First-principles data

At the DFT-r2SCAN level, orthorhombic NaFeF4 (space group Cmc21, No. 36) shows a computed band gap Eg of 2.77 eV. According to r2SCAN+rVV10, cubic KBeAs (space group P213, No. 198) has a net spin moment of 0.00 μB/atom. At the DFT-PBE level, orthorhombic Ta4MnB5 (space group Cmcm, No. 63) (compare: mixture) shows a DFT-PBE atomic volume of 10.83 Å^3/atom, a formation energy ΔEf at the Perdew–Burke–Ernzerhof level of -0.723 eV atom⁻¹ and a maximum atomic magnetic moment (PBE) of 1.92 Bohr magnetons. According to DD-r2SCANH with spin-orbit coupling, orthorhombic Cs2SrBr2Cl2 (space group I212121, No. 24) has a computed band gap Eg of 6.90 eV. According to DFT-r2SCAN, orthorhombic Y2Hg (space group Pnma, No. 62) has a ρ_calc of 7.57 g/cc, an energy relative to competing phases of -56 meV per atom, a crystal binding energy relative to isolated atoms of 3.37 eV atom⁻¹ and a DOS at EF of 0.25 per eV per atom. According to r2SCAN+U, gamma-MnO2 (space group C2/m, No. 12) has a ρ_calc of 4.97 g/cc and an energy relative to competing phases of -68 meV per atom. Measurements on MnO2 (rutile, P42/mnm) find a density of 5.026 g/cm³. According to HSEsol, monoclinic CuCdBS3 (space group P21, No. 4) has a computed smallest direct band-gap energy Eg,dir of 2.99 eV and a ρ_calc of 4.65 g/cc. According to DFT-PBE, triclinic CsOH·4H2O (space group P1, No. 1) has a cell volume per atom of 12.3 Å^3/atom. According to r2SCAN+U, RbCrF4 (space group C2/c) has a formation energy from the elements of -3.11 eV atom⁻¹. At the DFT-r2SCAN level, hexagonal SrAg4In (space group P-6m2, No. 187) shows a net spin moment of 0.00 μB/atom. At the r2SCAN+U level, dolomite-type SrSn(BO3)2 shows a cell volume per atom of 11.9 Å^3/atom. Measurements on SrSn(BO3)2 (R-3) find a volume of 11.82 Å³/atom (diffraction). According to DFT-PBE, tetragonal ThCr2Si2 (space group I4/mmm, No. 139) has a ρ_calc of 7.47 g/cc, an energy relative to competing phases of 20 meV per atom, a crystal binding energy relative to isolated atoms of 5.20 eV atom⁻¹ and a DOS at EF of 0.64 per eV per atom. In the lab, it shows a density of 7.53 g/cm³ (ThCr2Si2 type, X-ray density, X-ray diffraction).